First-principles data

formula	symmetry	system	functional	remark	result	measured
Ga3AlPAs3	Amm2	[010] axis strained by +1.6%, remaining dimensions unchanged	HSE06@PBE	-	computed Eg 1.28 eV	-
GaSc3N4	P-43m	-	SevenNet-l3i5 (machine-learned potential)	without LO-TO splitting	ω_max(Γ) 600 cm^-1	-
4H-ZnS	P63mc	started as P63mc (form 1)	GGA-PBE	-	B0 70 GPa	ZnS (F-43m): bulk modulus 77.1 GPa
WSSe	P-3m1	-2% biaxial strain in the (0001) plane	PBE+D3(BJ)	-	lattice constant a 3.150 Å; lattice constant c 25.08 Å; mass per unit volume 9.090 g/cc; average nearest-neighbor distance ⟨dNN⟩ 2.440 Å; d_min(Se–first shell) 2.519 Å; maximum first-shell bond length around selenium 2.519 Å	-
Rb2CdF2Cl2	P4/mmm	-	r2SCAN+D3(BJ)	-	hole effective mass (harmonic mean over directions) 1.172 m_0	-
B2TaNbO8	I-4m2	uniaxial strain ε = +2% along [110]	DFT-LDA	-	lattice constant a 6.208 Å; lattice constant c 5.440 Å; mass per unit volume 6.711 g/cc; average nearest-neighbor distance ⟨dNN⟩ 1.559 Å; d_min(O–first shell) 1.462 Å; maximum first-shell bond length around oxygen 1.464 Å	-
Heusler MnCo2Sb	-	-	r²SCAN	-	maximum spin magnetic moment on a single atom 3.638 μB; isotropic Poisson ratio (VRH) 0.290; longitudinal wave speed cL in a polycrystal 5.718 km/s; transverse elastic wave velocity in the polycrystal 3.110 km/s; ΘD (elastic) 435.6 K	-
In2GaAlS6	Cm	-	PBE0@PBE	-	computed Eg 2.96 eV	-